DFT results

Compound, Space group, Case, Theory, Remark, Result, observed
Co2CaO6, "P-31m, no. 162", on the lattice of CaIr2O6, HSE06, -, net magnetic moment μ 0.44 μB/atom, -
InPt2Sr2, "Immm, no. 71", -, SCAN, doubtful: it includes the strain energy of another functional's geometry, formation energy from the elements -0.96 eV per atom, -
InGa2P3, Cc, -, GFN1-xTB (tight binding), -, cell volume per atom 23.4 A^3/atom, -
PbCaF4, P4/mmm, -, PBEsol, doubtful, conduction-band effective mass 0.84 m_e, -
InAu5, "P-62m, no. 189", -, PET-MAD-S 1.6 (machine-learned potential), -, cell volume per atom 18.4 A^3/atom, -
PtZr2S6, "P-3m1, no. 164", +3% uniaxial strain along [1-100], rVV10, -, lowest zone-center optical phonon frequency (negative if imaginary) 26.91 cm⁻¹, -
W2SeSO8, "Cm, no. 8", -, HSE06, -, formation energy from the elements -1.30 eV per atom, -
ZnCd5STe5, "P3m1, no. 156", -, Stillinger-Weber (force field), -, isotropic shear modulus μ (Hill approximation) 22.10 GPa; Hill-averaged Young's modulus 57.37 GPa; C11 80.21 GPa; C12 33.89 GPa; C13 29.37 GPa; C33 80.05 GPa, -
SnHgYb, "P6_3mc, no. 186", -, WC, -, theoretical energy band gap 0.00 eV, -
TiNbCAs, P-6m2, -, HSE06, -, formation energy from the elements -0.97 eV per atom, -
TiSTe, "P-3m1, no. 164", -, r2SCAN+rVV10, without LO-TO splitting, top zone-centre optical mode 359 cm⁻¹, -
perovskite lanthanum lutetium oxide, -, -, r2SCAN, without LO-TO splitting, top zone-centre optical mode 634 cm⁻¹, -
TeSO4, "Ima2, no. 46", -, HSE06, -, theoretical energy band gap 4.42 eV, -
Cu2LiGe, "Fm-3m, no. 225", -, LDA, -, cell volume per atom 11.7 A^3/atom, volume 12.78 Å³/atom (diffraction)
anatase-type stannic oxide, -, -, r2SCAN, -, crystallographic density D_x 6.102 g/cm3; mean nearest-neighbor separation 2.058 Å; unit cell dimension a 4.005 Å; length of lattice vector c 10.23 Å; average distance d_avg from Sn to the 6 nearest atoms 2.066 Å, "SnO2 (tetragonal, P42/mnm): density 7 g/cm³"
ZnTi2La, "P4mm, no. 99", -, HSE03+SOC, -, density of states within about 0.2 eV of the Fermi energy 0.848 states/eV per atom; Fermi-surface average of v_F 3.653 10⁵ m/s, -
TiSnGe2Te2, "P4mm, no. 99", -1.2% uniaxial strain along [001], HSE06, -, cell volume per atom 22.1 A^3/atom, -
zinc-blende manganese(II) telluride, -, on the lattice of MgTe, HSE06, without LO-TO splitting, top zone-centre optical mode 172 cm⁻¹, "MnTe (F-43m): highest zone-centre phonon 190 cm⁻¹ (film, 17 K, Raman scattering)"
TlRbGe2Cl6, "R3, no. 146", -, mTASK, -, directionally averaged hole effective mass (harmonic mean) 0.328 m_e, -
Zn2CuAg, "P4/mmm, no. 123", -, PBEsol, -, cell volume per atom 13.7 A^3/atom, -
Hg5S2SeTe2, "I-4m2, no. 119", -, PBEsol, -, cell volume per atom 29.5 A^3/atom, -
Mg2ZrO4, C2/m, -, PBEsol, -, cell volume per atom 12.9 A^3/atom, -
ZnHg2PbTe4, "P3m1, no. 156", -, HSE06, -, formation energy from the elements -0.33 eV per atom, -
PdCs2H6, "Fm-3m, no. 225", -, HSE03, -, theoretical minimum direct band gap 4.157 eV, -
SrTa2O6, C2/m, -, r2SCAN+rVV10, -, cell volume per atom 14.5 A^3/atom, SrTa2O6 (Pnma): volume 13.12 Å³/atom (diffraction)
lead metasilicate, "Pm-3m, no. 221", -1.5% biaxial strain in the (001) plane, r2SCAN, -, strain energy E_s 4.078 meV/atom; average of the two in-plane principal stresses (tension taken as positive) -4.374 GPa, -
PdTi2ScN, "I4/mcm, no. 140", -, SevenNet-0 (machine-learned potential), -, formation energy from the elements -1.07 eV per atom, -
CdBeSe2, "P-4m2, no. 115", -, PET-OMat-S+D3(BJ) (machine-learned potential), -, directionally averaged lattice thermal conductivity κ_L at 300 K 10.09 W/(m·K); in-plane (⊥ c) lattice thermal conductivity at 300 K 11.45 W/(m·K); phonon thermal conductivity along the c-axis at 300 K 7.369 W/(m·K); direction-averaged lattice contribution to the thermal conductivity at 300 K with every element isotopically pure 10.60 W/(m·K), -
Bi2BeCs4, "R-3m, no. 166", -, PBEsol, -, bulk elastic modulus 11 GPa, -
GeSb2Te4, R3m, -, LDA, without LO-TO splitting, top zone-centre optical mode 185 cm⁻¹, "GeSb2Te4 (alloy, R-3m): highest zone-centre phonon 172.5 cm⁻¹ (film, Raman scattering at 633 nm)"
InSc3O6, "R-3, no. 148", -, MACE-MPA-0 (machine-learned potential), without LO-TO splitting, top zone-centre optical mode 613 cm⁻¹, -
TlCsO2, "R3m, no. 160", -, SOGGA, -, lowest zone-center optical phonon frequency (negative if imaginary) 51.82 cm⁻¹, -